Task: estimate the PBEsol+D3(BJ) result for C15 NpIr2.
Answer: average DOS within approximately ±0.4 eV of the Fermi level 2.161 states/eV per atom, electron spin polarization in an energy window around EF 63.00 % and max. atomic spin moment ms 3.280 μB
In experiments on NpIr2 (Fd-3m), the ordered moment is 0.6 μB (polycrystal, for Np, 237Np Mössbauer hyperfine field).

Q: What does r2SCAN+SOC give for a W dopant on a Nb site (W_{Nb}) (site 1 of 2) in orthorhombic ZrNb2VN4 [#25] (1 in 8)?
A: The average DOS within approximately ±0.4 eV of the Fermi level is 0.361 states/eV per atom.

Q: What does r2SCAN+D3(BJ)-ATM give for a neutral Cl vacancy in Cs2HfF4Cl2 [C2/m] (36-atom cell)?
A: The total magnetic moment per cell is 1 μB.

Q: What does DFT-PBEsol give for the (110) tetragonal ScZrSe surface [#129] (10.7 Å film)?
A: The work function Φ is 3.72 eV.

Q: What does DFT-PBEsol give for the (10-10) trigonal HfZr2Ru3 surface [#164] (3.9 Å film)?
A: The surface formation energy is 2.61 J m-2.

Q: What does DFT-r2SCAN give for a Cs dopant on a Ba site (CsBa) in rhombohedral BaCa3Ir [#166] (1 in 7)?
A: The a is 8.059 Å, the lattice parameter c is 9.856 Å, the average distance from the dopant site to its 12 nearest neighbors is 4.057 Å and the change in average atomic volume is 0.693 %.

Q: What does DFT-PBEsol give for a Ga dopant on a Ni site (GaNi) in a sheet of Sn2NiF6 (1 in 4)?
A: The total magnetic moment per cell is 5 μB and the max. atomic spin moment ms is 1.447 μB.

Q: What does DFT-PBEsol give for tetragonal HfAg8 [#139]?
A: The average DOS within approximately ±0.4 eV of the Fermi level is 0.524 states/eV per atom.